First-principles data

With MACE-MPA-0 (machine-learned potential), we obtain for rhombohedral GaScO3 (#161) a V/N of 11.0 A^3/atom.
Calculations on cubic MoW3 (#225) with SevenNet-0 (machine-learned potential) yield a V/N of 16.2 A^3/atom.
With DFT (PBEsol), we obtain for trigonal TaMoN2 (#164) a V/N of 10.2 A^3/atom.
With BKS (force field), we obtain for alpha-cristobalite SiO2 (#92) a V/N of 13.2 A^3/atom. Experiment gives it a volume of 14.27 Å³/atom (diffraction).
Calculations on hexagonal Sc2Co3Ge (#194) with AM05 yield a V/N of 13.5 A^3/atom.
With DFT (PBEsol), we obtain for monoclinic Ni2CuAg5Al2 (#6) a V/N of 14.7 A^3/atom.
With DFT (r2SCAN), we obtain for tetragonal Nb3ON2 (#123) a V/N of 12.6 A^3/atom.
With MACE-MPA-0 (machine-learned potential), we obtain for hexagonal SnSiO4 (#186) a V/N of 22.9 A^3/atom.
Calculations on tetragonal In2BiSb (#99) with rVV10 yield a V/N of 31.3 A^3/atom.
With SevenNet-l3i5 (machine-learned potential), we obtain for orthorhombic RbCuO2 (#63) a V/N of 20.2 A^3/atom. In experiments on RbCuO2 (Cmcm), the volume is 19.50 Å³/atom (diffraction).
With PET-OMat-S+D3(BJ) (machine-learned potential), we obtain for half-Heusler HfRhAs a V/N of 18.2 A^3/atom.
Calculations on tetragonal Ba4SnS5 (#87) with DFT (PBEsol) yield a V/N of 30.4 A^3/atom.
With hybrid DFT (HSE06), we obtain for tetragonal Ba2Ga3Al4Si (#115) a V/N of 22.5 A^3/atom.
With hybrid DFT (HSE06), we obtain for tetragonal IrAlO4 (#109) a V/N of 9.6 A^3/atom.
With DFT (PBEsol), we obtain for HfIr3 (Pm-3m) a V/N of 15.1 A^3/atom. Experiment gives it a volume of 15.13 Å³/atom (diffraction).
Calculations on orthorhombic V2IrRh5 (#38) with hybrid DFT (HSE06) yield a V/N of 13.2 A^3/atom.
Calculations on tetragonal InBi (#129) with OFR2 yield a V/N of 29.9 A^3/atom. When it is measured, the volume is 29.88 Å³/atom (diffraction).
Calculations on trigonal In2TeSe (#164) with r2SCAN+D3(BJ) yield a V/N of 32.8 A^3/atom.
With DFT (r2SCAN), we obtain for monoclinic Sc6AsS5 (#12) a V/N of 18.2 A^3/atom.
With DFT (r2SCAN), we obtain for cubic Fr2NaAsBr6 (#225) a V/N of 34.9 A^3/atom.
Calculations on orthorhombic Pb3ZnSSe3 (#38) with GAM (remark: doubtful: it relaxed to a cell whose proportions differ from the given one's by over 8%) yield a V/N of 32.0 A^3/atom.
Calculations on orthorhombic Sc8TaSbS4 (#38) with hybrid DFT (HSE06) yield a V/N of 20.7 A^3/atom.
With CHGNet 0.3.0+D3(BJ) (machine-learned potential), we obtain for trigonal RbFeO6I (#149) a V/N of 15.9 A^3/atom.
With DFT (PBEsol), we obtain for monoclinic Sr3Ga2As4 (#12) a V/N of 25.8 A^3/atom.
With PET-OMAD-S (machine-learned potential), we obtain for Li2AlPt3Pd6 (C2/m) a V/N of 14.0 A^3/atom.
Calculations on monoclinic NbP4 (#15) with DFT (r2SCAN) yield a V/N of 17.4 A^3/atom.
Calculations on Mo3CAs (Cmcm) with DFT (r2SCAN) yield a V/N of 13.6 A^3/atom.
With DFT (r2SCAN), we obtain for trigonal MgIn6Sn2 (#164) a V/N of 26.5 A^3/atom.
Calculations on orthorhombic LaCoRhPt3 (#74) with SevenNet-0 (machine-learned potential) (remark: not the ground state) yield a V/N of 18.0 A^3/atom.
With DFT (r2SCAN), we obtain for orthorhombic CsBeBr3 (#36) a V/N of 33.7 A^3/atom.
With HSE12s, we obtain for monoclinic La8Bi2As3PTe2 (#12) a V/N of 31.9 A^3/atom.
Calculations on Pd6AgGa2 (Fmmm) with hybrid DFT (HSE06) yield a V/N of 15.0 A^3/atom.